compound; space group; case; measured; theory; remark; result
BaMg2As2; #164; in the unit cell of BaMg2Sb2; -; PBEsol; -; hole mass (harmonic mean over directions) 0.191 m_e
anatase TiO2; I41/amd; at 5 GPa; "TiO2 (P42/mnm) at ambient pressure: shear modulus = 111.5 GPa (polycrystal, 298 K, density 4250 kg/m3, read from graph); TiO2 (anatase, I41/amd) at ambient pressure: hole mass = 0.8 m_e; TiO2 (phase not stated) at ambient pressure: Young's modulus = 282 GPa (bulk)"; PBEsol; -; "hole mass (harmonic mean over directions) 1.374 m_e; shear modulus (Hill average) 58.94 GPa; Young's modulus (Hill average) 161.3 GPa; elastic constant C11 406.2 GPa; elastic constant C12 166.4 GPa"
Rb2PtC2; P-3m1; +1.5% biaxial strain in the (0001) plane; -; PBEsol; doubtful; hole mass (harmonic mean over directions) 0.439 m_e
rock-salt calcia; #225; -; shear modulus = 81 GPa, Young's modulus = 181 GPa (polycrystal, 273 K), C11 = 221.89 GPa (rock salt, 298 K, sound velocities), C12 = 57.67 GPa (B1); LDA; -; "hole mass (harmonic mean over directions) 0.797 m_e; shear modulus (Hill average) 88.51 GPa; Young's modulus (Hill average) 216.4 GPa; elastic constant C11 264.1 GPa; elastic constant C12 62.89 GPa"
3C-SiC; F-43m; +1% biaxial strain in the (001) plane, other dimensions held; unstrained SiC (3C, F-43m): hole mass = 0.45 m_e; GFN1-xTB (tight binding); -; "hole mass (harmonic mean over directions) 0.722 m_e; energy relative to the unstrained cell 3.261 meV/atom; mean in-plane stress, positive in tension 4.533 GPa"
Al2AsSb; #115; under 3 GPa pressure; -; WC; -; hole mass (harmonic mean over directions) 0.202 m_e
GaAl2As3; #119; -; -; GLLB-SC; -; hole mass (harmonic mean over directions) 0.228 m_e
zinc-blende GaAs; F-43m; +1.5% uniaxial strain along [001]; unstrained GaAs (F-43m): hole mass = 0.5 m_e (averaged); PBEsol; -; "hole mass (harmonic mean over directions) 0.050 m_e; energy relative to the unstrained cell 1.225 meV/atom; uniaxial stress, positive in tension 1.189 GPa"
O3-NaRhO2; #166; -; -; PBEsol; doubtful; hole mass (harmonic mean over directions) 4.139 m_e
GaBPSb; P3m1; +3% biaxial strain in the (0001) plane; -; PBEsol+D3(BJ); -; hole mass (harmonic mean over directions) 0.215 m_e
ScAlN2; P4/mmm; +1.2% uniaxial strain along [110]; -; WC; -; hole mass (harmonic mean over directions) 0.279 m_e
InAlN2; R3m; -; -; PBEsol; -; "hole mass (harmonic mean over directions) 0.332 m_e; shear modulus (Hill average) 74.90 GPa; Young's modulus (Hill average) 194.6 GPa; elastic constant C11 277.0 GPa; elastic constant C12 102.9 GPa"
zinc-blende boron nitride; -; +1% equibiaxial strain in (110); -; GFN1-xTB (tight binding); -; "hole mass (harmonic mean over directions) 0.761 m_e; energy relative to the unstrained cell 3.628 meV/atom; mean in-plane stress, positive in tension 9.680 GPa"
wurtzite magnesium selenide; #186; -2% equibiaxial strain in (0001); -; PBEsol; -; "hole mass (harmonic mean over directions) 0.566 m_e; energy relative to the unstrained cell 5.050 meV/atom; mean in-plane stress, positive in tension -1.562 GPa"
nitratine (nitrate of soda); #167; under 2.5 GPa pressure; -; r²SCAN; doubtful; hole mass (harmonic mean over directions) 6.522 m_e
antifluorite Rb2S; Fm-3m; +1.5% uniaxial strain along [001]; -; rSCAN; doubtful; hole mass (harmonic mean over directions) 2.738 m_e
cubic aluminium arsenide; -; under uniaxial strain of -3% in the [111] direction; -; PBEsol; -; "hole mass (harmonic mean over directions) 0.238 m_e; energy relative to the unstrained cell 8.179 meV/atom; uniaxial stress, positive in tension -3.739 GPa"
HfSiC2; #156; under uniaxial strain of +3% in the [1-100] direction; -; PBEsol; doubtful; hole mass (harmonic mean over directions) 0.937 m_e
α-GeTe; R3m; +2% biaxial strain in the (0001) plane, other dimensions held; GeTe (R3m): hole mass = 0.3 m_e (2e+20 carriers per cm³, density-of-states); PW91; -; "hole mass (harmonic mean over directions) 0.285 m_e; energy relative to the unstrained cell 7.054 meV/atom; mean in-plane stress, positive in tension 1.970 GPa"
GaYN2; #115; -; -; PBE+SOC; -; hole mass (harmonic mean over directions) 1.391 m_e
cubic barium difluoride; -; under uniaxial strain of +3% in the [110] direction; -; PBE; doubtful; hole mass (harmonic mean over directions) 4.359 m_e
rock-salt magnesium monoxide; -; -2.4% equibiaxial strain in (111); "unstrained MgO (cubic, Fm-3m): Young's modulus = 320 GPa; unstrained MgO (periclase, Fm-3m): shear modulus = 130 GPa (298 K)"; PBEsol; -; "hole mass (harmonic mean over directions) 0.852 m_e; shear modulus (Hill average) 139.8 GPa; Young's modulus (Hill average) 334.9 GPa; energy relative to the unstrained cell 13.95 meV/atom; mean in-plane stress, positive in tension -10.33 GPa"
BaCO3 (barium carbonate); #160; under uniaxial strain of +4.5% in the [0001] direction; -; PBE; doubtful; hole mass (harmonic mean over directions) 2.362 m_e
ScAgSe2; #164; -; -; LDA; -; hole mass (harmonic mean over directions) 0.230 m_e
Cd3ZnS4; #115; -; -; r²SCAN+D3(BJ); -; hole mass (harmonic mean over directions) 0.364 m_e
AlBN2; #115; -1% equibiaxial strain in (110); -; r²SCAN; -; "hole mass (harmonic mean over directions) 0.707 m_e; energy relative to the unstrained cell 2.547 meV/atom; mean in-plane stress, positive in tension -5.061 GPa"
cubic cadmium difluoride; -; +2.4% equibiaxial strain in (001); -; LDA; doubtful; hole mass (harmonic mean over directions) 2.630 m_e
B2NP; #115; -; -; optB88-vdW; -; "hole mass (harmonic mean over directions) 0.304 m_e; shear modulus (Hill average) 208.0 GPa; Young's modulus (Hill average) 471.9 GPa; elastic constant C11 493.0 GPa; elastic constant C12 30.34 GPa"
Sc2GaN3; #139; under uniaxial strain of -3% in the [001] direction; -; mBJ; -; hole mass (harmonic mean over directions) 0.439 m_e
sphalerite (zinc(II) sulfide); -; under 10 GPa pressure; "ZnS (F-43m) at ambient pressure: shear modulus = 31.5 GPa (295 K, Voigt-Reuss-Hill average of measured elastic constants); ZnS (sphalerite, F-43m) at ambient pressure: C11 = 100 GPa (single crystal, 298 K); ZnS (zinc blende, F-43m) at ambient pressure: Young's modulus = 74.5 GPa; ZnS (zincblende, F-43m) at ambient pressure: hole mass = 0.59 m_e (300 K); ZnS (β, F-43m) at ambient pressure: C12 = 65.34 GPa (single crystal)"; PBEsol; -; "hole mass (harmonic mean over directions) 0.363 m_e; shear modulus (Hill average) 31.69 GPa; Young's modulus (Hill average) 87.51 GPa; elastic constant C11 145.9 GPa; elastic constant C12 110.2 GPa"
LiF (lithium fluoride); #225; -; -; WC; doubtful: the pseudopotential, basis or grid may have caused an error; hole mass (harmonic mean over directions) 2.509 m_e
argutite (germanium oxide); -; under 12 GPa pressure; -; PBE+D3; -; hole mass (harmonic mean over directions) 1.280 m_e